Computed values

Compound & Symmetry & Case & Method & Remark & Theoretical band gap [eV] & measured \\
\hline
MgBe$_2$N$_2$ & P$\bar{3}$m1, #164 & - & r2SCAN & - & 4.8 & - \\
Sr4N2BrF & R-3m & - & GW (G0W0@r2SCAN) & - & 3.0 & - \\
CuAsSe & Pnma, #62 & - & r2SCAN+rVV10 & - & 0.0 & - \\
ThTi2Si2C & P4/mmm & - & PBE & - & 0.0 & - \\
Cs3Rb2Br2Cl3 & I4/mmm & - & HSE06 & - & 6.1 & - \\
AgAu$_2$InI$_6$ & I$\bar{4}$, #82 & - & PBE & - & 1.4 & - \\
V$_3$O$_4$ & Imma, #74 & - & r2SCAN+U & - & 0.0 & - \\
RbSnF3 & R3m & - & HSE06+D3 & - & 4.5 & - \\
Eu$_2$Cu$_2$SiAs & Pc, #7 & - & r2SCAN & - & 0.0 & - \\
Tl$_2$Hf$_3$Se$_4$Br$_6$ & P$\bar{3}$, #147 & - & HSE06 & - & 1.2 & - \\
ScAuGe & P6$_3$mc, #186 & - & PBE & - & 0.0 & - \\
Lu$_5$Os$_3$Ir$_8$B$_2$ & Amm2, #38 & spin-paired calculation & r2SCAN & - & 0.0 & - \\
Hf$_2$TiO$_6$ & C2/c, #15 & - & PBE & - & 3.2 & - \\
BaGa$_2$SiTe$_6$ & P1, #1 & - & HSEsol & - & 1.8 & - \\
LiCuNi$_2$O$_4$ & P$\bar{1}$, #2 & - & r2SCAN & - & 0.0 & - \\
Na$_2$MnGeS$_4$ & I$\bar{4}$, #82 & - & r2SCAN & - & 2.1 & - \\
SbO$_2$H$_5$Cl$_6$ & C2/c, #15 & - & r2SCAN+D4 & - & 2.3 & - \\
SrZn$_2$P$_2$ & I4/mmm, #139 & - & HSE06 & - & 0.9 & SrZn2P2 (P-3m1): band gap = 1.7 eV (powder, diffuse reflectance) \\
NdBiO2Br2 & P4mm & - & HSE06 & 4f levels left out & 3.1 & - \\
Ca$_2$Hg$_3$Tl$_3$ & Pn$\bar{3}$m, #224 & - & r2SCAN & - & 0.0 & - \\
Si$_3$H$_2$(NH$_2$)NCl$_6$ & P1, #1 & - & HSE06 & - & 6.9 & - \\
AgBaYSe$_3$ & Cmcm, #63 & - & HSE06 & - & 2.1 & - \\
UFeB$_4$ & Cmmm, #65 & - & r2SCAN & - & 0.0 & - \\
potassium iron bromide KFeBr3 & #62 & - & HSE06 & - & 4.0 & - \\